{"compound": "MnY₆As₂", "space_group": "P31m, No. 157", "system": "P_As center, 1 in 6", "method": "GGA-PBEsol", "N(E) within ~0.4 eV of EF [states/eV per atom]": 0.945, "spin polarisation in the vicinity of the Fermi level [%]": -3.90, "net μ_spin per cell [μ_B]": 0.382, "largest local magnetic moment (spin contribution) [μ_B]": 2.049}
{"compound": "Al₆AgCa", "space_group": "P4/mmm, No. 123", "system": "V_Ca× center, 32-atom cell", "method": "HSE", "N(E) within ~0.4 eV of EF [states/eV per atom]": 0.246}
{"compound": "ordered Ta₀.₅Nb₀.₅C", "space_group": "P2/m, No. 10", "system": "V_Ta× center (site 1 of 2), 24-atom cell", "method": "GGA-PBEsol", "N(E) within ~0.4 eV of EF [states/eV per atom]": 0.309}
{"compound": "Al₃Ni₄Hf", "space_group": "P4/mmm, No. 123", "system": "Al_Hf× center, 32-atom cell", "method": "MS0", "N(E) within ~0.4 eV of EF [states/eV per atom]": 0.488}
{"compound": "Co₃IrRu₃Ta", "space_group": "P4̄m2, No. 115", "system": "Ta_Co× center (next to 2 Co, 2 Ir, 6 Ru and 2 Ta), 32-atom cell", "method": "HSE", "N(E) within ~0.4 eV of EF [states/eV per atom]": 0.621}
{"compound": "Mo₃TiSe₈", "space_group": "P6̄m2, No. 187", "system": "Tiᵢ× center, 36-atom cell", "method": "r²SCAN", "remark": "doubtful: the cells may differ in a second way, such as a distortion that only some of them made, so their differences needn't come from the stated change", "N(E) within ~0.4 eV of EF [states/eV per atom]": 0.362}
{"compound": "NiIrY₂B₂N₂", "space_group": "P4̄m2, No. 115", "method": "LDA", "N(E) within ~0.4 eV of EF [states/eV per atom]": 0.285}
{"compound": "ScZnIn", "space_group": "P63mc", "method": "GGA-PBEsol", "N(E) within ~0.4 eV of EF [states/eV per atom]": 0.359}
{"compound": "AlPt₆Mg₅", "space_group": "Immm, No. 71", "system": "Au_Pt center (13-fold site), 1 in 12", "method": "GGA-PBEsol", "N(E) within ~0.4 eV of EF [states/eV per atom]": 0.216}
{"compound": "Zn₂Ag₇Ca₃", "space_group": "R3̄m, No. 166", "method": "SOGGA", "N(E) within ~0.4 eV of EF [states/eV per atom]": 0.471}
{"compound": "Al₆Pd₄Ca", "space_group": "P6̄m2, No. 187", "system": "Alᵢ× center, 33-atom cell", "method": "HSE", "N(E) within ~0.4 eV of EF [states/eV per atom]": 0.265}
{"compound": "Ru3IrCo3", "space_group": "P3m1", "system": "Ni substituting for Co (site 1 of 6), 5.56% Ni", "method": "r²SCAN", "N(E) within ~0.4 eV of EF [states/eV per atom]": 0.924, "spin polarisation in the vicinity of the Fermi level [%]": -15.60, "net μ_spin per cell [μ_B]": 33.19, "largest local magnetic moment (spin contribution) [μ_B]": 2.039}
{"compound": "Ga₃Sc₁₀As₃", "space_group": "P6̄2m, No. 189", "system": "Si_Ga center, 1 in 6", "method": "r²SCAN+SOC", "N(E) within ~0.4 eV of EF [states/eV per atom]": 0.634}
{"compound": "SnAgAu₂", "space_group": "P4/mmm, No. 123", "method": "HSEsol", "N(E) within ~0.4 eV of EF [states/eV per atom]": 0.249}
{"compound": "CaSi₃", "space_group": "I4/mmm, No. 139", "system": "Ti_Ca center (17-fold site), 1 in 16", "method": "GGA-PBEsol", "N(E) within ~0.4 eV of EF [states/eV per atom]": 0.365}
{"compound": "Ag6Sn5", "space_group": "C2/c", "system": "neutral Sn vacancy (site 3 of 3), 44-atom cell", "method": "vdW-DF-cx", "N(E) within ~0.4 eV of EF [states/eV per atom]": 0.368}
{"compound": "Pd₁₂TaY₃", "space_group": "P4/mmm, No. 123", "system": "V_Pd× center (site 1 of 5), 32-atom cell", "method": "SOGGA", "N(E) within ~0.4 eV of EF [states/eV per atom]": 0.272}
{"compound": "CuIr₂O₆", "space_group": "P4₂/mnm, No. 136", "system": "S_O center (site 1 of 2), 1 in 24", "method": "GGA-PBEsol", "N(E) within ~0.4 eV of EF [states/eV per atom]": 0.658}
{"compound": "InCr₄GeC₂", "space_group": "P6̄m2, No. 187", "method": "rMS-RPBEl", "N(E) within ~0.4 eV of EF [states/eV per atom]": 0.897}
{"compound": "In₁₄Ni₃Pd₃", "space_group": "R3m, No. 160", "system": "Pt_Ni center, 1 in 6", "method": "r²SCAN", "N(E) within ~0.4 eV of EF [states/eV per atom]": 0.250}
{"compound": "NiCoB₂", "space_group": "Amm2, No. 38", "method": "GGA-PBEsol", "N(E) within ~0.4 eV of EF [states/eV per atom]": 0.481, "formation energy referenced to the Cmcm phases of CoB and NiB [meV/atom]": 4.852}
{"compound": "AgCeAs₂", "space_group": "P4/nmm, No. 129", "experimental value": "AgCeAs2 (orthorhombic HfCuSi2 derivative, Pbcm): ordered moment = 1 μB (powder, for Ce, neutron diffraction)", "method": "BEEF-vdW", "N(E) within ~0.4 eV of EF [states/eV per atom]": 1.837, "spin polarisation in the vicinity of the Fermi level [%]": 56.08, "largest local magnetic moment (spin contribution) [μ_B]": 0.514}
{"compound": "Rh₂W", "space_group": "I4₁/amd, No. 141", "method": "r²SCAN", "N(E) within ~0.4 eV of EF [states/eV per atom]": 0.720}
{"compound": "Nb₂CN", "space_group": "P6̄m2, No. 187", "system": "As_N center (site 2 of 2), 1 in 12", "method": "r²SCAN", "N(E) within ~0.4 eV of EF [states/eV per atom]": 0.488}
{"compound": "NbTi₂B₄", "space_group": "Immm, No. 71", "method": "HISS", "N(E) within ~0.4 eV of EF [states/eV per atom]": 0.204}
{"compound": "Y2PtGa8", "space_group": "P4/mmm", "system": "neutral Ga vacancy (site 3 of 3), 33-atom cell", "method": "LDA", "N(E) within ~0.4 eV of EF [states/eV per atom]": 0.345}
{"compound": "In₂Mg₅Sr", "space_group": "Immm, No. 71", "system": "Mg_In× center, 24-atom cell", "method": "mBEEF", "N(E) within ~0.4 eV of EF [states/eV per atom]": 0.392}
{"compound": "AlGa₃N₃As", "space_group": "Pm, No. 6", "system": "V_N× center (site 4 of 6), 32-atom cell", "method": "r²SCAN+D4", "N(E) within ~0.4 eV of EF [states/eV per atom]": 0.100}
{"compound": "LaLuO₂", "space_group": "R3̄m, No. 166", "system": "V_O× center, 28-atom cell", "method": "GGA-PBEsol", "N(E) within ~0.4 eV of EF [states/eV per atom]": 0.320}
{"compound": "Al₂Tl₄Mg₃", "space_group": "C2/m, No. 12", "method": "r²SCAN+rVV10", "N(E) within ~0.4 eV of EF [states/eV per atom]": 0.364}
{"compound": "Zr₆HfSc", "space_group": "P6̄m2, No. 187", "system": "Hf_Zr× center (site 2 of 2), 24-atom cell", "method": "r²SCAN+SOC", "N(E) within ~0.4 eV of EF [states/eV per atom]": 0.851}
{"compound": "Heusler InAu₂Zr", "space_group": "Fm3̄m, No. 225", "system": "Oᵢ× center, 32-atom cell", "method": "LDA", "N(E) within ~0.4 eV of EF [states/eV per atom]": 0.406}